Calculated properties

Formula, Symmetry, Case, experiment, Theory, Remark, Result
MoTa7, Cmmm, -, -, r2SCAN+rVV10, -, density of states within about 0.2 eV of the Fermi energy 1.128 states/eV per atom
AlInPAs, Pmm2, uniaxial strain ∥ [001]: +1.5%, -, GFN1-xTB (tight binding), -, lowest Γ-point phonon frequency excluding acoustic modes (imaginary reported as negative) 11.57 cm^-1
AlAuTa, P63/mmc, -, -, r²SCAN, -, volume per atom 17 Å^3/atom
GaZnRhIr, F-43m, -, -, HSE06, -, volume per atom 13 Å^3/atom
Co3ScB, Pm-3m, -, -, MACE-MPA-0 (machine-learned potential), without LO-TO splitting, maximum zone-center phonon frequency (no LO-TO splitting) 630 cm^-1
Co4Ca2B4ON, Cmmm, -, -, r²SCAN, -, cell parameter a 4.879 Å; b 10.32 Å; c-axis lattice parameter 4.878 Å; volumetric mass density 5.263 g/cm³; average nearest-neighbor distance 1.828 Å; distance from oxygen to the closest atom in its first coordination shell 1.563 Å
LiInZrSe3, P21/m, -, -, optB88-vdW, -, CBM effective mass 0.93 m₀
GaZnAu2Mg, P3m1, -, -, HSE06, without LO-TO splitting, maximum zone-center phonon frequency (no LO-TO splitting) 273 cm^-1
Sr3Si5, P-62m, -, -, HSE06, -, bulk elastic modulus 48 GPa
Pd3O8, R-3, -, -, LAK, -, density of states within about 0.4 eV of the Fermi energy 0.442 states/eV per atom
wurtzite aluminium nitride, -, "+0.75% shear, axes [0001] and [1-100]", "unstrained AlN (2H, P63mc): band gap = 6.2 eV (direct)", HSE06, -, calculated electronic band gap 5.6 eV
Cu2Sc2Ba3O5Te2, I4/mmm, -, -, GGA-PBEsol, -, lowest Γ-point phonon frequency excluding acoustic modes (imaginary reported as negative) -25.58 cm^-1
Na2YCuI5Br, P1, -, -, GGA-PBEsol, doubtful, directional harmonic mean hole mass ⟨1/m_h*⟩⁻¹ 1.046 m₀
AgPt, P4/nmm, -, -, HSE06, without LO-TO splitting, maximum zone-center phonon frequency (no LO-TO splitting) 179 cm^-1
Sr2AsBr, R-3m, +2.4% (0001) biaxial strain, -, GGA-PBEsol, without LO-TO splitting, maximum zone-center phonon frequency (no LO-TO splitting) 148 cm^-1
Si4GeSn3, Pmm2, +0.8% (010) biaxial strain, -, r²SCAN, -, distance from Si to its farthest first-shell neighbor 2.601 Å; out-of-plane strain ε_⊥ for the (010) orientation -0.376 %
AuTi3N, Pm-3m, +3% (001) biaxial strain, -, HSE06, -, density of states within about 0.2 eV of the Fermi energy 0.350 states/eV per atom; spin polarisation in the vicinity of the Fermi level 29.82 %; highest spin moment of any atom 0.476 μB; total energy per atom referenced to zero strain -0.791 meV/atom; avg. in-plane stress (+ = tension) 7.387 GPa
CuIr2Ba, R3m, -, -, GGA-PBEsol, -, c13 21.23 GPa; c33 135.5 GPa; c44 10.77 GPa; ν_H 0.327
Ga2Pd, Fm-3m, -, -, LDA, -, c44 27.61 GPa; ν_H 0.416; polycrystalline longitudinal sound velocity 4.299 km s⁻¹; S-wave velocity of the polycrystalline material 1.627 km s⁻¹; Debye characteristic temperature from elastic data 215.5 K
LiTiIrSn, F-43m, -, -, AM05, -, lowest Γ-point phonon frequency excluding acoustic modes (imaginary reported as negative) 171.6 cm^-1; average electronic part of the relative permittivity 19.51; isotropically averaged refractive index n(λ → ∞) 4.417; n_e − n_o 0.000
Be4S3O, Cm, -, -, GGA-PBEsol, doubtful: the cell and its end members may not have kept one structure, alloy formation enthalpy from the P63mc parent compounds BeO and BeS 192.1 meV/atom
NiCo2Si3P6, C2, -, -, GGA-PBEsol, without LO-TO splitting, maximum zone-center phonon frequency (no LO-TO splitting) 521 cm^-1
SrS3, P-421m, -, -, PET-OMat-S (machine-learned potential), -, bulk elastic modulus 39 GPa
PtSnTiS6, R3, -, -, vdW-DF-C09, without LO-TO splitting, maximum zone-center phonon frequency (no LO-TO splitting) 333 cm^-1
BiAg3Te4, I-42m, -, -, LDA, -, density of states within about 0.2 eV of the Fermi energy 0.525 states/eV per atom
Ir2Cu3Al3, P-62m, -, -, revTPSS, -, volume per atom 14 Å^3/atom
γ-germanium monotelluride, -, -, "GeTe (distorted rock salt, R3m): band gap = 0.6 eV", HSE06, -, calculated electronic band gap 0.0 eV
Ni2Pt2Mo, C2/m, -, -, r²SCAN, -, ΔE_f -0.2 eV/atom
TiV2Sb, P42/mmc, -, -, r2SCAN+D3(BJ), -, volume per atom 15 Å^3/atom
GaIn3Sc3N7, R3m, -0.5% (0001) biaxial strain, -, GGA-PBEsol, -, lowest Γ-point phonon frequency excluding acoustic modes (imaginary reported as negative) 66.15 cm^-1
MoWTaZr, Pm, -, -, GGA-PBEsol, -, density of states within about 0.2 eV of the Fermi energy 1.011 states/eV per atom; average electron speed at the Fermi level 4.341 10⁵ m/s; Hill shear modulus 59.18 GPa; modulus of elasticity (Hill average) 161.8 GPa; isotropically averaged Drude plasma energy 6.390 eV; ⟨ρλ⟩ (orientational average) 6.920 10⁻¹⁶ Ω m²
Cu3Y2LaO6, C2/m, -, -, N12, doubtful, directional harmonic mean hole mass ⟨1/m_h*⟩⁻¹ 2.303 m₀